Crystal, Space group, Case, Functional, Remark, Result, experimental value
Ag2Al7, P-31m, "(11-20)-oriented surface, 5.1 Å slab", EAM (force field), -, surface formation energy 1.07 J/m^2, -
Y2HfZrN4, P2/m, "neutral Y vacancy (site 1 of 2), 64-atom cell, from the pure elements", PBEsol, doubtful, defect formation energy 3.36 eV, -
Ti2Pd2In, -, "(100) film, around 11 Å in thickness, indices relative to the ordered structure's axes, outermost Pd exchanged for Pt", r2SCAN, -, spin polarization around the Fermi energy 19.15 %; maximum spin magnetic moment on a single atom 1.065 μ_B, -
Mn3Ni, P6_3/mmc, "(10-10)-oriented surface, 8.5 Å slab", vdW-DF2, -, mean density of states in a window of roughly ±0.2 eV centred on E_F 1.012 states/eV per atom, -
CrWCN, P3m1, "(11-20)-oriented surface, 8.4 Å slab", PBEsol, -, theoretical band gap E_g 0.00 eV, -
Ag8As, I4/mmm, "Li at the Ag position (Li_Ag) (next to 11 Ag and 1 As), substitution level 1/24", HSE06, -, mean density of states in a window of roughly ±0.4 eV centred on E_F 0.251 states/eV per atom, -
Fr2ScTlBr6, Fm-3m, "I at the Br position (I_Br), substitution level 1/24", PBEsol, -, theoretical widest gap in the density of states around E_F 2.618 eV; theoretical energy gap between occupied and unoccupied states 2.618 eV, -
CdZn3Se4, R3m, "neutral Zn vacancy defect (Vac_Zn) (site 1 of 3), 32-atom supercell", HSE06, "doubtful: the moment doesn't fit the electron count, so bands are partly filled on this k-mesh", theoretical widest gap in the density of states around E_F 1.620 eV; theoretical energy gap between occupied and unoccupied states 0.000 eV; net μ_spin per cell 1.399 μ_B; maximum spin magnetic moment on a single atom 0.279 μ_B, "CdZn3Se4 (alloy, F-43m): band gap 2.46 eV (film, 15 K, photoluminescence)"
La3CdO4, Pm-3m, "P substituting for O (next to 6 La), 12.5% P", HSE06, -, mean density of states in a window of roughly ±0.4 eV centred on E_F 0.286 states/eV per atom, -
Au3Cu, -, "(0001) film, about 12 Å thick ({0001} on the underlying hexagonal axes), with Ag for the outermost Au", PBEsol, -, workfunction 4.89 eV, -
Pt2Au, I4/mmm, "(110)-oriented surface, 5.9 Å slab", r2SCAN, -, mean density of states in a window of roughly ±0.2 eV centred on E_F 1.136 states/eV per atom, -
ScAuGa, P31m, "Ni at the Au position (Ni_Au) (next to 6 Ga and 3 Sc), substitution level 1/9", PBEsol, -, energy of substitution -0.03 eV, -
Pt3Te2, R32, "(10-10)-oriented surface, 7.8 Å slab", HSE06, -, mean density of states in a window of roughly ±0.2 eV centred on E_F 0.278 states/eV per atom, -
fluorite-type PtSn2, Fm-3m, "Ru at the Sn position (Ru_Sn), substitution level 1/16", HSE06, -, mean density of states in a window of roughly ±0.4 eV centred on E_F 0.348 states/eV per atom, -
Y4N3, I4/mmm, "(100)-oriented surface, 12.2 Å slab", r2SCAN, -, mean density of states in a window of roughly ±0.2 eV centred on E_F 0.322 states/eV per atom, -
MgBi2Te4, R-3m, "sheet, 2-layer slab", HSE06+D3, -, cleaving energy 0.23 J/m^2, -